According to PBE+D3(BJ), monoclinic AlCl3 (aluminum chloride) (space group C2/m, monoclinic) (-0.75% (001) biaxial strain) has a static dielectric constant of 5.6.
At the PET-OMAD-S (machine-learned potential) level, tetragonal In2PAs (space group P-4m2, tetragonal) shows a lowest optical phonon at the zone centre (negative if imaginary) of 57.73 cm⁻¹.
According to optB88-vdW, rhombohedral CdCl2 (cadmium chloride) (space group R-3m, rhombohedral) (applied [1-100]–[0001] shear of +1.5%) has a calculated band gap of 3.18 eV. As measured, unstrained CdCl2 (R-3m) has a band gap of 6.4 eV (single crystal, near-normal-incidence reflectance).
At the r²SCAN level, a 2D form of AlPN2 (under an in-plane biaxial strain of +0.8%) shows an ionization potential of 6.16 eV.